Calculated properties

At the LAK level, NbSi3C2Ge2 in Cm (remark: doubtful: it includes the strain energy of another functional's geometry) shows an E_form of 0.2 eV atom⁻¹.
According to DFT-PBEsol, 2H-CuAlO2 in P63/mmc (remark: without LO-TO splitting) has a highest Γ-point phonon frequency of 838 cm-1. Measurements on CuAlO2 (delafossite, R-3m) find a highest zone-centre phonon of 767 cm⁻¹ (powder, Raman spectroscopy).
At the DFT-PBEsol level, Ni3AgAl4 in Cmmm ((001) biaxial strain, ε = -0.75%) shows a density of electronic states g(E) within roughly 0.2 eV on either side of the Fermi level of 0.326 states/eV per atom and an average in-plane normal stress (+ tensile, − compressive) of -1.266 GPa.
According to DFT-PBE, Ta2O5 in Pmmn has a maximum first-shell bond length around oxygen of 2.222 Å.
At the MS2 level, In2GaAlP4 in P3m1 shows a theoretical lowest direct bandgap of 1.087 eV.
At the RPBE level, MnCoNiAl in P4mm shows a density of electronic states g(E) within roughly 0.2 eV on either side of the Fermi level of 0.458 states/eV per atom, a spin polarization ratio near the Fermi energy of 28.32 % and a largest local spin magnetic moment μ_spin of 3.097 Bohr magnetons.
At the PET-OMAD-S (machine-learned potential) level, ZnSc2O4 spinel ((001) biaxial strain, ε = +1%) shows an average volume per atom of 12 Å3/atom.
At the PET-MAD-S 1.6 (machine-learned potential) level, ZrHf2NbN4 in Cmmm (remark: without LO-TO splitting) shows a highest Γ-point phonon frequency of 515 cm-1.
According to GW (G0W0@PBEsol), BaBrI in F-43m has a theoretical energy gap of 6.0 eV. When BaBrI (Pnma) is measured, the band gap is 5.58 eV (measured exciton peak).
At the HSE06@PBE level, LuBiAl2O6 in Fm-3m shows a theoretical energy gap of 4.0 eV.
According to DFT-PBE, In2ScAlN4 in Pm has an average volume per atom of 14 Å3/atom.
At the Tersoff (force field) level, GeSi9 in R3m ((0001) biaxial strain, ε = -3%) shows an average volume per atom of 19 Å3/atom.
According to DFT-PBEsol, HgMg4Te5 in I-4 has an average volume per atom of 34 Å3/atom.
At the HSE06@PBE level, InBPSb in R3m (at 3 gigapascals) shows a theoretical energy gap of 1.0 eV.
According to DFT-PBE, Mg3P2 in P-3m1 ((0001) biaxial strain, ε = -0.5%) has an average volume per atom of 20 Å3/atom. In experiments on unstrained Mg3P2 (Pn-3m), the volume is 20.75 Å³/atom (diffraction).
At the HSEsol level, CaCdGeSe3 in P-6 shows a theoretical energy gap of 0.0 eV.